Relaxed structures from a DFT study of vanadium (V, which isn't a vacancy) on Si's site in ZrSiO4 (I41/amd)

They can include metastable forms and reference structures, such as a clean host or a free molecule. Learned potentials proposed many of the starting structures, and made any amorphous part.

A periodic cell (O168Si41VZr42, atomic moments summing to 0.9 μB), relaxed in r2SCAN with forces of up to 0.15 eV/Å left:
252
Lattice="-13.2452 0 5.988 -6.6226 -13.2452 0 3.3113 3.3113 14.9701" pbc="T T T"
O -4.531 -8.271 0.315
Si -3.309 -4.967 0.748
O -6.544 -12.875 1.05
O -6.707 -10.304 1.049
O -9.921 -12.805 1.834
O -3.313 -6.187 1.82
O -3.307 -3.746 1.82
V -6.626 -11.59 2.244
Si -6.621 -4.95 2.246
Zr -3.305 -1.652 2.247
O -7.845 -8.28 2.669
O -5.407 -8.291 2.657
O -5.398 -1.648 2.672
O -1.215 -1.641 2.658
O -12.048 -11.588 3.324
O -7.84 -4.959 3.317
O -5.401 -4.958 3.316
O -7.909 -11.506 3.441
Si -6.622 -8.28 3.737
Zr -9.932 -4.968 3.742
Zr -3.31 -4.966 3.74
Si -6.618 -1.653 3.744
Zr -9.975 -11.585 3.781
O -9.956 -9.492 4.177
O -9.934 -7.055 4.17
O -3.317 -7.058 4.165
O -9.925 -2.877 4.161
O -3.304 -2.875 4.166
O -3.317 -0.437 4.176
O -13.249 -9.505 4.817
O -6.601 -9.494 4.821
O -13.246 -7.07 4.816
O -6.62 -7.057 4.808
O -6.618 -2.874 4.814
O -6.623 -0.435 4.818
O -0.021 -0.439 4.82
Zr -13.263 -11.594 5.247
Si -9.938 -8.272 5.245
Zr -13.244 -4.988 5.238
Zr -6.623 -4.965 5.237
Si -9.926 -1.66 5.236
Si -3.311 -1.659 5.243
Zr -6.624 -11.59 5.281
O -17.78 -11.568 5.658
O -15.346 -11.587 5.673
O -11.171 -11.588 5.683
O -8.73 -11.594 5.709
O -11.153 -4.969 5.664
O -8.714 -4.966 5.663
O -4.53 -4.965 5.66
O -2.091 -4.966 5.661
O -15.338 -8.287 6.313
O -11.156 -8.274 6.32
O -8.715 -8.28 6.313
O -4.527 -8.276 6.318
O -11.147 -1.677 6.303
O -8.709 -1.655 6.311
O -4.532 -1.659 6.314
O -2.095 -1.658 6.319
Si -16.569 -11.589 6.744
Zr -13.246 -8.289 6.741
Zr -6.622 -8.273 6.736
Si -9.933 -4.967 6.736
Si -3.311 -4.965 6.733
Zr -13.239 -1.698 6.705
Zr -6.622 -1.658 6.739
Si -9.952 -11.59 6.76
O -13.247 -10.374 7.167
O -6.625 -10.368 7.171
O -13.247 -6.204 7.162
O -6.624 -6.186 7.156
O -13.245 -3.771 7.158
O -6.625 -3.749 7.158
O -6.624 0.434 7.167
O 0 0.436 7.171
O -16.577 -10.373 7.822
O -9.952 -10.368 7.828
O -9.934 -6.187 7.809
O -3.31 -6.184 7.805
O -9.933 -3.748 7.81
O -3.312 -3.746 7.806
O -9.941 0.433 7.811
O -3.333 0.435 7.828
Si -13.235 -11.594 8.239
Zr -16.561 -8.281 8.233
Zr -9.935 -8.277 8.239
Zr -3.309 -8.276 8.232
Si -13.244 -4.985 8.234
Si -6.625 -4.968 8.23
Zr -9.936 -1.655 8.234
Zr -3.313 -1.653 8.237
Si 0.002 1.656 8.242
O -14.468 -8.286 8.661
O -12.027 -8.282 8.663
O -7.842 -8.277 8.659
O -5.403 -8.277 8.658
O -12.022 -1.654 8.657
O -7.842 -1.657 8.657
O -5.404 -1.657 8.659
O -1.219 -1.656 8.657
O -14.449 -11.591 9.313
O -12.018 -11.59 9.313
O -14.464 -4.977 9.305
O -12.026 -4.978 9.306
O -7.842 -4.969 9.304
O -5.405 -4.968 9.299
O -1.218 1.655 9.311
O 1.224 1.657 9.306
O -18.587 -11.671 9.428
Si -13.248 -8.282 9.734
Si -6.623 -8.278 9.73
Zr -9.933 -4.966 9.729
Zr -3.311 -4.959 9.719
Si -13.245 -1.654 9.725
Si -6.624 -1.655 9.731
Si 0.001 -1.655 9.728
Zr -3.308 1.658 9.739
Zr -16.52 -11.594 9.767
O -3.312 -7.055 10.148
O -16.552 -9.496 10.163
O -9.931 -9.495 10.164
O -9.933 -7.058 10.157
O -9.935 -2.88 10.157
O -3.311 -2.868 10.151
O -9.912 -0.442 10.164
O -3.309 -0.432 10.16
O -13.243 -9.5 10.809
O -6.623 -9.498 10.803
O -13.247 -7.061 10.804
O -6.623 -7.059 10.803
O -13.248 -2.877 10.796
O -6.625 -2.874 10.802
O -6.621 -0.436 10.805
O 0.002 -0.437 10.802
Si -16.555 -8.274 11.23
Si -9.934 -8.274 11.232
Si -3.315 -8.275 11.215
Zr -13.244 -4.968 11.224
Zr -6.623 -4.966 11.223
Si -9.93 -1.662 11.232
Si -3.31 -1.652 11.228
Zr -6.607 1.655 11.233
Zr 0.003 1.653 11.226
O -4.531 -4.945 11.632
O -2.089 -4.942 11.631
O 2.093 1.63 11.636
O -17.761 -11.584 11.696
O -15.319 -11.591 11.669
O -11.153 -4.968 11.651
O -8.714 -4.969 11.651
O -4.523 1.661 11.658
O -2.086 1.66 11.655
O -15.335 -8.275 12.302
O -11.153 -8.275 12.304
O -8.715 -8.275 12.305
O -4.534 -8.275 12.288
O -11.153 -1.654 12.3
O -8.712 -1.662 12.306
O -4.529 -1.649 12.3
O -2.09 -1.649 12.299
Zr -13.244 -8.278 12.726
Zr -6.629 -8.279 12.726
Si -9.934 -4.967 12.723
Si -3.309 -4.946 12.699
Zr -13.247 -1.659 12.722
Zr -6.622 -1.657 12.725
Zr 0.002 -1.657 12.723
Si -9.914 1.656 12.746
Si -3.303 1.664 12.729
O -6.622 -10.373 13.143
O -13.242 -6.186 13.146
O -6.62 -6.187 13.149
O -13.242 -3.748 13.143
O -6.627 -3.747 13.142
O 0 0.434 13.148
O -13.233 -10.369 13.152
O -6.61 0.436 13.151
O -16.53 -10.369 13.814
O -9.929 -10.363 13.801
O -9.933 -6.186 13.797
O -3.306 -6.17 13.75
O -9.934 -3.749 13.796
O -3.31 -3.729 13.779
O -9.909 0.433 13.813
O -3.305 0.445 13.8
Zr -9.935 -8.273 14.225
Zr -3.316 -8.277 14.183
Si -13.242 -4.966 14.217
Si -6.629 -4.964 14.217
Zr -9.931 -1.66 14.223
Zr -3.309 -1.638 14.219
Si -6.612 1.655 14.223
Si 0 1.655 14.218
O -14.464 -8.276 14.646
O -12.026 -8.277 14.649
O -5.408 -8.298 14.64
O -12.024 -1.656 14.644
O -7.838 -1.66 14.647
O -5.399 -1.655 14.646
O -1.218 -1.651 14.645
O -7.844 -8.28 14.654
O -14.463 -4.965 15.286
O -12.024 -4.966 15.291
O -7.846 -4.969 15.292
O -5.408 -4.946 15.285
O 1.221 1.649 15.286
O -7.83 1.654 15.295
O -5.394 1.657 15.297
O -1.216 1.664 15.296
Si -13.246 -8.278 15.72
Si -6.622 -8.279 15.724
Zr -9.933 -4.968 15.718
Zr -3.316 -4.926 15.681
Si -6.618 -1.658 15.719
Zr -9.925 1.648 15.718
Zr -3.306 1.666 15.724
O -16.557 -9.499 16.142
O -9.941 -9.493 16.147
O -9.944 -7.057 16.146
O -9.933 -2.881 16.142
O -3.309 -2.852 16.139
O -9.931 -0.446 16.144
O -3.308 -0.419 16.144
O -13.247 -9.498 16.792
O -13.249 -7.058 16.79
O -6.622 -7.056 16.794
O -13.243 -2.874 16.789
O -6.619 -2.876 16.793
O -6.618 -0.438 16.789
Si -9.952 -8.275 17.219
Zr -13.243 -4.965 17.209
Zr -6.621 -4.969 17.216
Si -9.932 -1.664 17.216
Zr -6.616 1.654 17.214
O -11.153 -4.971 17.64
O -8.715 -4.971 17.64
O -8.709 1.633 17.625
O -4.526 1.66 17.642
O -15.341 -8.277 18.276
O -11.169 -8.277 18.292
O -11.152 -1.668 18.288
O -8.713 -1.668 18.289
Zr -13.251 -8.275 18.714
Si -9.934 -4.977 18.712
Si -9.932 1.634 18.692
O -13.245 -6.183 19.13
O -13.242 -3.746 19.134
O -6.626 2.876 19.138
O -9.939 2.858 19.741
O -9.932 0.417 19.77
Si -13.243 -4.966 20.206
O -12.024 -1.66 20.633

A periodic cell (O64Si15VZr16, charge +1), relaxed in HSE06 with forces of up to 0.36 eV/Å left:
96
Lattice="6.6226 -6.6226 5.988 6.6226 6.6226 5.988 -6.6226 -6.6226 5.988" pbc="T T T"
O -1.213 -1.656 2.66
O 1.213 -1.654 2.66
Si 0 -1.652 3.741
Zr 3.386 1.655 3.761
O 3.316 -2.873 4.165
O 3.319 -0.436 4.166
O 0 -2.864 4.821
O -0.001 -0.416 4.802
Zr 0.001 -4.968 5.24
Si 3.312 -1.656 5.239
O -4.552 -4.968 5.679
O -2.104 -4.968 5.659
O 2.104 -4.968 5.659
O 4.552 -4.967 5.679
O 2.103 1.655 5.669
O 4.538 1.655 5.67
O 2.095 -1.651 6.315
O 4.532 -1.65 6.314
Si -3.316 -4.968 6.74
Si 3.316 -4.968 6.74
Zr 0.001 -1.666 6.731
Zr 6.622 -1.582 6.721
Si 3.316 1.655 6.747
Zr 6.622 4.891 6.721
O 6.621 -6.24 7.13
O 6.624 -3.694 7.133
O 0 -6.182 7.152
O 0 -3.754 7.151
O 6.623 0.452 7.157
O 6.623 2.858 7.158
O -3.311 -6.181 7.82
O 3.313 -6.181 7.819
O -3.313 -3.755 7.82
O 3.313 -3.754 7.82
O 3.318 0.44 7.821
O 3.318 2.87 7.821
Zr -3.312 -8.279 8.235
Zr 3.313 -8.279 8.232
Si 0.001 -4.968 8.222
V 6.623 -4.968 8.234
Zr 3.312 -1.657 8.233
Si 6.622 1.655 8.246
O -1.215 -8.273 8.647
O 1.215 -8.273 8.647
O -1.215 -1.664 8.647
O 1.215 -1.664 8.647
O 5.409 -1.657 8.649
O 7.836 -1.657 8.648
O -1.203 -4.967 9.31
O 1.204 -4.968 9.311
O 5.35 -4.968 9.337
O 7.896 -4.97 9.336
O 5.409 1.655 9.317
O 7.836 1.654 9.316
Si 0 -8.275 9.721
Zr 3.238 -4.968 9.747
Si 0 -1.661 9.721
Si 6.623 -1.662 9.728
Zr 3.321 1.655 9.736
Zr 9.924 1.655 9.738
O 3.306 -9.495 10.153
O 3.305 -7.059 10.154
O 3.305 -2.877 10.154
O 9.94 -2.877 10.154
O 3.306 -0.441 10.153
O 9.94 -0.44 10.153
O 0 -9.487 10.799
O 0 -7.053 10.799
O 0 -2.883 10.799
O 6.623 -2.898 10.788
O 0 -0.448 10.798
O 6.622 -0.45 10.809
Zr 0 -11.59 11.162
Si 3.311 -8.278 11.228
Zr 0 -4.968 11.228
Si 3.311 -1.657 11.228
Si 9.935 -1.657 11.228
Zr 6.622 -4.969 11.294
O 2.085 -4.968 11.657
O 4.519 -4.968 11.657
O 2.091 -8.272 12.302
O 4.527 -8.274 12.304
O 2.091 -1.663 12.302
O 4.527 -1.662 12.304
O 8.718 -1.661 12.303
O 11.155 -1.663 12.301
Si 3.307 -4.968 12.735
Zr 6.623 -1.647 12.719
O 6.623 -6.181 13.147
O 6.623 -3.754 13.147
O 3.304 -6.182 13.809
O 3.304 -3.753 13.809
Zr 3.311 -8.279 14.223
Si 6.623 -4.968 14.223
O 5.409 -4.968 15.297
O 7.836 -4.968 15.298

A periodic cell (O64Si15VZr16, net moment 1 μB), relaxed in HSE06 with forces of up to 0.17 eV/Å left:
96
Lattice="6.6226 -6.6226 5.988 6.6226 6.6226 5.988 -6.6226 -6.6226 5.988" pbc="T T T"
O 1.221 -1.652 2.669
O -1.21 -1.638 2.655
Si 0 -1.656 3.737
Zr 3.337 1.646 3.772
O 3.318 -2.878 4.168
O 3.327 -0.447 4.163
O -0.002 -2.876 4.81
O -0.02 -0.445 4.821
Zr 0 -4.97 5.236
Si 3.312 -1.66 5.239
O -4.526 -4.952 5.653
O -2.094 -4.969 5.666
O 2.096 -4.974 5.665
O 4.527 -4.992 5.653
O 2.107 1.657 5.704
O 4.539 1.651 5.671
O 2.092 -1.654 6.309
O 4.526 -1.644 6.314
Si -3.315 -4.971 6.738
Si 3.316 -4.971 6.738
Zr -0.004 -1.666 6.723
Zr 6.62 -1.634 6.702
Zr 6.628 4.936 6.706
Si 3.327 1.653 6.758
O 6.693 -6.244 7.04
O 6.554 -3.698 7.04
O 0.002 -6.184 7.148
O 0 -3.758 7.148
O 6.622 0.44 7.16
O 6.624 2.862 7.159
O -3.319 -6.191 7.808
O 3.334 -6.181 7.82
O -3.334 -3.761 7.821
O 3.32 -3.752 7.808
O 3.329 0.437 7.83
O 3.335 2.872 7.827
Zr -3.314 -8.281 8.23
Zr 3.32 -8.275 8.235
Si 0 -4.971 8.225
V 6.623 -4.971 8.23
Zr 3.314 -1.662 8.23
Si 6.623 1.652 8.239
O -1.215 -8.264 8.635
O 1.221 -8.258 8.636
O -1.22 -1.684 8.636
O 1.215 -1.678 8.634
O 7.833 -1.682 8.644
O 5.404 -1.668 8.656
O -1.211 -4.972 9.305
O 1.212 -4.97 9.305
O 5.409 1.652 9.315
O 7.837 1.65 9.316
O 7.895 -5.041 9.424
O 5.352 -4.901 9.423
Si 0.003 -8.266 9.706
Si -0.002 -1.676 9.706
Si 6.623 -1.664 9.726
Zr 9.927 1.649 9.736
Zr 3.319 1.656 9.74
Zr 3.287 -4.968 9.762
O 3.316 -9.492 10.147
O 3.296 -2.872 10.149
O 9.931 -0.45 10.146
O 3.308 -7.061 10.156
O 9.938 -2.879 10.155
O 3.306 -0.441 10.155
O 0.005 -9.487 10.759
O -0.001 -7.055 10.792
O 0.001 -2.887 10.793
O 6.644 -2.875 10.811
O -0.005 -0.455 10.76
O 6.626 -0.443 10.799
Zr 0.001 -11.593 11.19
Si 3.31 -8.281 11.226
Zr 0.001 -4.971 11.226
Si 3.312 -1.66 11.226
Si 9.936 -1.661 11.226
Zr 6.622 -4.973 11.266
O 2.084 -4.97 11.66
O 4.517 -4.976 11.693
O 2.091 -8.278 12.296
O 4.522 -8.287 12.305
O 2.098 -1.675 12.301
O 4.531 -1.665 12.296
O 8.725 -1.655 12.306
O 11.154 -1.664 12.296
Si 3.296 -4.973 12.746
Zr 6.626 -1.653 12.714
O 6.623 -6.191 13.151
O 6.625 -3.751 13.151
O 3.288 -6.192 13.816
O 3.294 -3.756 13.817
Zr 3.304 -8.29 14.216
Si 6.623 -4.971 14.219
O 5.405 -4.972 15.29
O 7.842 -4.97 15.29

A periodic cell (O64Si15VZr16, charge -1, net moment 2 μB), relaxed in HSE06 with forces of up to 0.11 eV/Å left:
96
Lattice="6.6226 -6.6226 5.988 6.6226 6.6226 5.988 -6.6226 -6.6226 5.988" pbc="T T T"
O -1.217 -1.63 2.667
O 1.218 -1.629 2.668
Si 0 -1.651 3.737
Zr 3.297 1.655 3.796
O 3.31 -2.87 4.167
O 3.326 -0.445 4.168
O 0 -2.879 4.804
O 0 -0.458 4.838
Zr -0.001 -4.968 5.239
Si 3.312 -1.656 5.241
O -4.51 -4.968 5.642
O 4.51 -4.968 5.641
O -2.089 -4.968 5.677
O 2.09 -4.968 5.676
O 4.544 1.655 5.683
O 2.112 1.655 5.757
O 2.097 -1.658 6.313
O 4.524 -1.643 6.312
Si -3.317 -4.968 6.743
Si 3.317 -4.968 6.743
Zr -0.001 -1.664 6.72
Zr 6.623 -1.671 6.683
Zr 6.623 4.981 6.684
Si 3.345 1.655 6.779
O 6.622 -6.263 6.952
O 6.623 -3.673 6.952
O 0 -6.179 7.146
O 0 -3.757 7.146
O 6.623 0.439 7.166
O 6.623 2.871 7.166
O -3.338 -6.185 7.813
O 3.338 -6.185 7.813
O -3.338 -3.751 7.813
O 3.338 -3.751 7.813
O 3.352 0.434 7.846
O 3.352 2.876 7.845
Zr -3.322 -8.269 8.232
Zr 3.323 -8.268 8.236
Si 0 -4.968 8.232
V 6.623 -4.968 8.234
Zr 3.322 -1.668 8.234
Si 6.623 1.655 8.236
O -1.221 -8.238 8.623
O 1.221 -8.238 8.622
O -1.221 -1.698 8.623
O 1.221 -1.698 8.622
O 5.406 -1.683 8.655
O 7.84 -1.683 8.655
O -1.216 -4.968 9.303
O 1.216 -4.968 9.302
O 5.411 1.655 9.321
O 7.834 1.655 9.322
O 5.328 -4.968 9.516
O 7.917 -4.969 9.516
Si 0 -8.246 9.689
Si 0 -1.69 9.688
Si 6.623 -1.662 9.725
Zr 3.319 1.655 9.748
Zr 9.927 1.655 9.746
Zr 3.326 -4.968 9.786
O 3.313 -9.493 10.155
O 3.297 -7.067 10.156
O 3.297 -2.868 10.156
O 9.948 -2.868 10.156
O 3.313 -0.443 10.155
O 9.933 -0.443 10.155
O 0 -9.479 10.71
O 0 -0.457 10.71
O 0 -7.046 10.785
O 0 -2.889 10.785
O 6.623 -2.856 10.826
O 6.623 -0.435 10.792
Zr 0.001 -11.59 11.201
Si 3.311 -8.279 11.228
Zr 0.001 -4.968 11.228
Si 3.311 -1.657 11.228
Si 9.934 -1.657 11.228
Zr 6.622 -4.968 11.257
O 2.079 -4.968 11.671
O 4.511 -4.968 11.746
O 2.099 -8.265 12.299
O 4.525 -8.281 12.301
O 2.099 -1.67 12.299
O 4.526 -1.655 12.301
O 8.72 -1.655 12.301
O 11.146 -1.671 12.3
Zr 6.622 -1.65 12.708
Si 3.278 -4.968 12.768
O 6.623 -6.196 13.163
O 6.623 -3.74 13.163
O 3.27 -6.189 13.833
O 3.27 -3.746 13.834
Zr 3.301 -8.29 14.221
Si 6.623 -4.968 14.222
O 5.395 -4.968 15.281
O 7.851 -4.968 15.281

A periodic cell (O64Si15VZr16, charge -2, net moment 3 μB), relaxed in HSE06 with forces of up to 0.16 eV/Å left:
96
Lattice="6.6226 -6.6226 5.988 6.6226 6.6226 5.988 -6.6226 -6.6226 5.988" pbc="T T T"
O -1.218 -1.613 2.667
O 1.219 -1.614 2.668
Si 0 -1.639 3.733
Zr 3.263 1.655 3.813
O 3.309 -2.868 4.168
O 3.329 -0.445 4.172
O 0 -2.879 4.792
O 0 -0.469 4.857
Zr -0.001 -4.968 5.239
Si 3.312 -1.656 5.24
O -4.496 -4.967 5.621
O 4.497 -4.967 5.622
O -2.088 -4.968 5.689
O 2.089 -4.968 5.688
O 4.551 1.655 5.691
O 2.122 1.654 5.813
O 2.1 -1.658 6.312
O 4.522 -1.639 6.309
Si -3.329 -4.968 6.747
Si 3.329 -4.968 6.747
Zr 0 -1.667 6.712
Zr 6.624 -1.705 6.667
Zr 6.623 5.01 6.664
Si 3.368 1.654 6.8
O 6.625 -6.272 6.854
O 6.626 -3.668 6.86
O 0 -6.175 7.14
O 0 -3.76 7.139
O 6.623 0.435 7.17
O 6.623 2.873 7.17
O -3.355 -6.186 7.812
O 3.355 -6.186 7.812
O -3.354 -3.749 7.811
O 3.353 -3.749 7.812
O 3.381 0.431 7.861
O 3.38 2.879 7.861
Zr -3.329 -8.261 8.233
Zr 3.33 -8.261 8.235
Si -0.001 -4.967 8.235
V 6.619 -4.975 8.234
Zr 3.33 -1.674 8.235
Si 6.623 1.654 8.233
O -1.224 -8.21 8.607
O 1.224 -8.21 8.607
O -1.224 -1.727 8.606
O 1.224 -1.727 8.606
O 5.405 -1.7 8.656
O 7.841 -1.7 8.657
O -1.219 -4.968 9.298
O 1.219 -4.968 9.298
O 5.415 1.655 9.328
O 7.83 1.655 9.329
O 5.319 -4.962 9.612
O 7.924 -4.963 9.609
Si 0 -8.223 9.668
Si 0 -1.714 9.666
Si 6.623 -1.674 9.722
Zr 3.357 -4.967 9.804
Zr 3.323 1.655 9.756
Zr 9.924 1.655 9.754
O 3.314 -9.491 10.156
O 3.294 -7.068 10.16
O 3.293 -2.867 10.16
O 9.952 -2.867 10.16
O 3.314 -0.444 10.156
O 9.933 -0.444 10.157
O 0 -9.469 10.655
O 0 -0.468 10.652
O 0 -7.04 10.777
O 0 -2.898 10.776
O 6.623 -2.841 10.848
O 6.623 -0.432 10.78
Zr 0.002 -11.591 11.202
Si 3.312 -8.279 11.228
Zr 0.001 -4.969 11.229
Si 3.312 -1.656 11.228
Si 9.934 -1.656 11.228
Zr 6.622 -4.966 11.254
O 2.071 -4.968 11.68
O 4.501 -4.969 11.803
O 2.101 -8.262 12.296
O 4.524 -8.281 12.299
O 2.101 -1.675 12.296
O 4.523 -1.654 12.3
O 8.723 -1.653 12.3
O 11.145 -1.674 12.296
Zr 6.622 -1.646 12.701
Si 3.255 -4.968 12.79
O 6.623 -6.204 13.175
O 6.623 -3.732 13.175
O 3.242 -3.743 13.85
O 3.242 -6.193 13.85
Zr 3.293 -8.297 14.221
Si 6.623 -4.968 14.222
O 5.387 -4.968 15.269
O 7.859 -4.968 15.269

A periodic cell (O64Si15VZr16, charge -3), relaxed in HSE06 with forces of up to 0.10 eV/Å left:
96
Lattice="6.6226 -6.6226 5.988 6.6226 6.6226 5.988 -6.6226 -6.6226 5.988" pbc="T T T"
O -1.204 -1.641 2.667
O 1.231 -1.603 2.67
Si 0.008 -1.638 3.732
Zr 3.293 1.658 3.807
O 3.31 -2.87 4.159
O 3.352 -0.446 4.178
O 0.015 -2.879 4.788
O -0.012 -0.472 4.859
Zr 0.003 -4.965 5.235
Si 3.322 -1.662 5.237
O -4.513 -4.974 5.65
O 4.485 -4.925 5.608
O -2.092 -4.958 5.676
O 2.083 -4.959 5.684
O 4.56 1.656 5.686
O 2.13 1.685 5.782
O 2.102 -1.663 6.301
O 4.529 -1.652 6.309
Si -3.318 -4.959 6.745
Si 3.326 -4.951 6.739
Zr 0.009 -1.664 6.718
Zr 6.637 -1.696 6.669
Zr 6.632 5.009 6.676
Si 3.368 1.667 6.787
O 6.478 -6.26 6.892
O 6.645 -3.672 6.927
O 0.003 -6.18 7.139
O 0.001 -3.762 7.149
O 6.63 0.432 7.162
O 6.623 2.865 7.168
O -3.319 -6.173 7.81
O 3.361 -6.172 7.797
O -3.342 -3.74 7.811
O 3.338 -3.741 7.813
O 3.372 0.439 7.842
O 3.38 2.877 7.861
Zr -3.315 -8.259 8.231
Zr 3.339 -8.256 8.228
Si 0.012 -4.975 8.232
V 6.67 -4.995 8.223
Zr 3.337 -1.663 8.229
Si 6.624 1.648 8.231
O -1.202 -8.221 8.608
O 1.236 -8.222 8.617
O -1.208 -1.699 8.618
O 1.234 -1.704 8.61
O 7.85 -1.671 8.65
O 5.417 -1.685 8.654
O -1.202 -4.967 9.3
O 1.234 -4.977 9.292
O 5.418 1.647 9.322
O 7.84 1.648 9.313
O 5.351 -4.966 9.534
O 7.938 -5.053 9.558
Si 0.01 -8.227 9.675
Si 0.016 -1.692 9.677
Si 6.633 -1.657 9.718
Zr 3.317 1.658 9.747
Zr 9.93 1.66 9.737
Zr 3.377 -4.962 9.783
O 9.944 -2.867 10.146
O 3.315 -9.5 10.162
O 3.318 -7.067 10.158
O 3.302 -2.867 10.158
O 3.324 -0.44 10.159
O 9.938 -0.442 10.159
O -0.011 -9.462 10.685
O 0.037 -0.456 10.683
O 0.012 -7.034 10.777
O 0.006 -2.89 10.77
O 6.641 -2.848 10.815
O 6.633 -0.429 10.785
Zr -0.011 -11.586 11.211
Si 3.323 -8.28 11.223
Zr 0.016 -4.963 11.224
Zr 6.633 -4.97 11.237
Si 3.318 -1.656 11.227
Si 9.934 -1.661 11.223
O 2.083 -4.955 11.672
O 4.512 -4.976 11.755
O 2.108 -8.259 12.288
O 4.531 -8.289 12.298
O 2.106 -1.659 12.297
O 4.536 -1.655 12.288
O 8.716 -1.661 12.288
O 11.144 -1.686 12.286
Zr 6.629 -1.655 12.705
Si 3.28 -4.961 12.768
O 6.637 -6.203 13.164
O 6.626 -3.739 13.169
O 3.272 -6.183 13.829
O 3.275 -3.742 13.833
Zr 3.31 -8.286 14.217
Si 6.632 -4.972 14.218
O 5.401 -4.974 15.269
O 7.866 -4.968 15.269

A periodic cell (O64Si15VZr16, charge -3, net moment 2 μB), relaxed in HSE06 with forces of up to 0.13 eV/Å left:
96
Lattice="6.6226 -6.6226 5.988 6.6226 6.6226 5.988 -6.6226 -6.6226 5.988" pbc="T T T"
O 1.15 -1.597 2.639
O -1.257 -1.622 2.68
Si -0.023 -1.636 3.726
Zr 3.286 1.639 3.8
O 3.306 -2.885 4.203
O 3.338 -0.429 4.209
O -0.006 -2.875 4.792
O -0.012 -0.468 4.857
Zr 0.005 -4.966 5.236
Si 3.316 -1.657 5.245
O -4.497 -4.956 5.623
O 4.496 -4.967 5.605
O -2.086 -4.951 5.679
O 2.088 -4.97 5.687
O 4.566 1.657 5.69
O 2.127 1.659 5.827
O 2.102 -1.654 6.318
O 4.529 -1.64 6.315
Si 3.336 -4.964 6.736
Si -3.323 -4.938 6.747
Zr 0.004 -1.663 6.709
Zr 6.63 -1.712 6.659
Zr 6.647 5.011 6.68
O 6.572 -6.27 6.834
Si 3.38 1.653 6.797
O 6.595 -3.67 6.857
O 0.019 -6.162 7.127
O 0.007 -3.753 7.138
O 6.629 0.429 7.173
O 6.625 2.863 7.163
O 3.368 -6.178 7.806
O -3.352 -6.107 7.837
O -3.344 -3.701 7.79
O 3.36 -3.745 7.798
O 3.393 0.428 7.856
O 3.394 2.873 7.862
Zr -3.324 -8.258 8.229
Zr 3.335 -8.261 8.223
Si 0.017 -4.963 8.229
V 6.684 -4.991 8.229
Zr 3.336 -1.673 8.231
Si 6.627 1.65 8.231
O -1.15 -8.194 8.585
O 1.271 -8.207 8.614
O -1.211 -1.724 8.605
O 1.234 -1.731 8.603
O 5.409 -1.696 8.658
O 7.842 -1.704 8.653
O -1.196 -4.958 9.298
O 1.238 -4.966 9.286
O 7.826 1.643 9.332
O 5.417 1.655 9.322
O 5.343 -4.946 9.591
O 7.943 -4.943 9.637
Si 0.035 -8.218 9.661
Si 0.013 -1.714 9.667
Si 6.628 -1.673 9.722
Zr 9.927 1.671 9.729
Zr 3.385 -4.968 9.794
Zr 3.325 1.658 9.755
O 3.303 -2.867 10.145
O 3.318 -0.441 10.141
O 3.315 -9.493 10.159
O 3.306 -7.063 10.159
O 9.962 -2.872 10.159
O 9.938 -0.444 10.155
O 0.02 -0.461 10.64
O 0.027 -9.463 10.655
O 0.022 -7.037 10.779
O 0.007 -2.9 10.773
O 6.635 -2.838 10.848
O 6.632 -0.427 10.772
Zr -0.006 -11.59 11.193
Si 3.316 -8.276 11.224
Zr 0.017 -4.969 11.224
Si 3.32 -1.654 11.215
Si 9.944 -1.658 11.224
Zr 6.632 -4.96 11.255
O 2.081 -4.983 11.667
O 4.507 -4.986 11.788
O 2.102 -8.26 12.287
O 4.532 -8.279 12.292
O 2.093 -1.668 12.254
O 8.73 -1.652 12.294
O 11.158 -1.68 12.288
O 4.55 -1.647 12.254
Zr 6.615 -1.642 12.716
Si 3.262 -4.994 12.783
O 6.631 -6.207 13.177
O 6.631 -3.735 13.17
O 3.251 -6.231 13.83
O 3.238 -3.811 13.861
Zr 3.302 -8.293 14.225
Si 6.632 -4.967 14.218
O 5.399 -4.972 15.266
O 7.871 -4.963 15.26
